monoclinic C₆H₁₈SSi₂ (C2/c), pressure: 2 GPa | rVV10 | cell volume per atom: 8.5 Å3/atom; vs expt.: C6H18SSi2 (C2/c) at ambient pressure: volume = 10.43 Å³/atom (100 K, diffraction)
monoclinic Cu₂GeS₃ | DFT-r2SCAN | cell volume per atom: 18.3 Å3/atom
CrB-type ZrSi | PET-OMAD-S (machine-learned potential) | cell volume per atom: 17.3 Å3/atom; vs expt.: volume = 17.49 Å³/atom (diffraction)
monoclinic Ba₂Bi₂O₅ (P2₁/c), pressure: 1.5 GPa | DFT-r2SCAN | cell volume per atom: 18.3 Å3/atom
Pt5PdS12 (C2/m) | PET-MAD-S 1.6+D3(BJ) (machine-learned potential) | cell volume per atom: 18.8 Å3/atom
orthorhombic TaGeW₂Si₂ (Amm2), pressure: 15 GPa | DFT-PBEsol | cell volume per atom: 14.0 Å3/atom
rhombohedral Ga₅N₂PBi₂ (R3m) | DFT-r2SCAN | cell volume per atom: 20.0 Å3/atom
Sc4InSeS2 (P2/m) | vdW-DF2 | cell volume per atom: 21.7 Å3/atom
tetragonal NiIrCu₆ (P4/mmm), (001) in-plane biaxial strain of -1% | DFT-r2SCAN | cell volume per atom: 11.7 Å3/atom
K2ZrTiO6 (Cm), -0.8% uniaxial strain along [100] | DFT-HSE06 | cell volume per atom: 13.3 Å3/atom
trigonal TiCuAgF₈ (P3m1), pressure: 4 GPa | DFT-r2SCAN | cell volume per atom: 12.4 Å3/atom
cubic RuNi₃ (Pm3̄m) | OFR2 | cell volume per atom: 11.2 Å3/atom
rhombohedral Sr₈Ir₄CoPd₃ (R3m) | DFT-PBEsol | cell volume per atom: 31.7 Å3/atom
rhombohedral PtAg (R3̄m) | MS1 | cell volume per atom: 15.6 Å3/atom
tetragonal Sr₂FeIr₄Ge₃ (P4̄m2) | DFT-r2SCAN | cell volume per atom: 18.6 Å3/atom
Sn4Ge5Si5 (R3m), -2% biaxial strain in the (0001) plane | DFT-PBEsol | cell volume per atom: 24.2 Å3/atom
monoclinic Sr₂SnO₄ (P2₁/c) | DFT-PBEsol | cell volume per atom: 16.3 Å3/atom
monoclinic Al₆NP₃As₂ (Pm) | DFT-r2SCAN | cell volume per atom: 19.1 Å3/atom
rhombohedral CrP₂Se₆ (R3), (0001) in-plane biaxial strain of -1.5% | rev-vdW-DF2 | cell volume per atom: 23.5 Å3/atom
orthorhombic CoAg₃Ti₃Al (C222) | EAM (force field) | cell volume per atom: 16.7 Å3/atom
monoclinic BF₂ (P2₁/c) | HSE06+D3 | cell volume per atom: 13.7 Å3/atom; vs expt.: volume = 14.07 Å³/atom (diffraction)
rhombohedral B₂NSb (R3m) | DFT-HSE06 | cell volume per atom: 11.9 Å3/atom
CsLaTi2O6 (P4/mmm) | DFT-PBEsol | cell volume per atom: 12.4 Å3/atom
C7H8N4S (P21), -1% biaxial strain in the (001) plane | r2SCAN+D3(BJ) | cell volume per atom: 9.8 Å3/atom; vs expt.: unstrained C7H8N4S (P21): volume = 10.49 Å³/atom (296 K, diffraction)